A nanosheet of HfSSe (P3m1, no. 156) (1 monolayer) was studied in DFT-LDA, where its calculated band gap equals 0.61 eV.

Within GGA-PBEsol, GaAlN2 (P4/mmm, no. 123) is found to have a lattice constant a of 2.926 Å, a lattice constant c of 4.142 Å, a density of 5.840 g/cm³, a mean distance to the nearest neighbour of 2.069 Å and a shortest distance between two atoms of 2.069 Å.

Within DFT-LDA, LiMg2Sn (Cm, no. 8) is found to have a density of states within about 0.2 eV of the Fermi level of 0.330 states/eV per atom and a mean Fermi velocity of 8.967 10⁵ m/s.

The (100) surface of Sc2O3 (C2/m) (22.6 Å film) was studied in PW91, where its calculated band gap equals 3.79 eV. When bulk Sc2O3 (Ia-3) is measured, the band gap is 6.3 eV.

A neutral vacant Sn site (Va_{Sn}) in BaPbSn2O6 (Amm2, no. 38) (calculated in a cell of 30 atoms) was studied in rev-vdW-DF2, where its calculated widest gap near the Fermi level equals 0.963 eV and its calculated gap between filled and empty levels equals 0.225 eV.

The neutral O self-interstitial (O_{i}) in BaSnP2O8 (C2/m, no. 12) (36-site supercell, all Δμ = 0 relative to the elemental phases) was studied in revPBE (remark: doubtful: it includes the strain energy of another functional's geometry), where its formation energy equals 2.35 eV.

Within GGA-PBE, a (11-20)-oriented surface of Pb2SeTe (R-3m, no. 166) (9.0 Å thick layer) is found to have an ionization potential of 4.79 eV.

The (001) surface of CdSnO3 (Pnma) (8.3 Å film) was studied in GGA-PBE, where its ionization potential equals 6.59 eV.

A (100)-oriented surface of In3AsSb2 (I-4m2, no. 119) (6.9 Å thick layer) was studied in GGA-PBE, where its mean distance to the nearest neighbour equals 2.779 Å, its distance between the film's outermost nuclei equals 5.256 Å and its shortest distance between two atoms equals 2.679 Å.

Ga2NAs (P-4m2) was studied in GGA-PBE, where its lattice constant a equals 3.647 Å and its lattice constant c equals 5.152 Å.

Within GGA-PBE, Ga4AlAs4Sb (Imm2, no. 44) is found to have a formation energy of -0.32 eV per atom.

A (010)-oriented surface of CrFeTe2 (Imm2, no. 44) (17.1 Å thick layer) was studied in AM05, where its work function equals 4.43 eV.

Zn4Te3Se (P-43m) was studied in GGA-PBE, where its energy of mixing from ZnSe and ZnTe in the F-43m structure equals 16.05 meV/atom.

Within PET-OMAD-S (machine-learned potential), NbMo5 (Cmmm, no. 65) is found to have a lowest optical phonon at the zone centre (negative if imaginary) of 141.2 cm⁻¹.

Within GGA-PBE, rhombohedral BFO (R3c, no. 161) (remark: not the ground state) is found to have a net magnetic moment of 0.79 μB per atom. When BiFeO3 (perovskite) is measured, the saturation moment per atom is 0.01 μB (in a saturating field, 5 K, weak ferromagnetism of canted antiferromagnet, epitaxial film, SQUID magnetometry).

Neutral He in an interstitial position (He_{i}) in delta-molybdenum mononitride (P6_3mc, no. 186) (calculated in a cell of 32 atoms) was studied in GGA-PBEsol, where its density of states within about 0.4 eV of the Fermi level equals 0.359 states/eV per atom.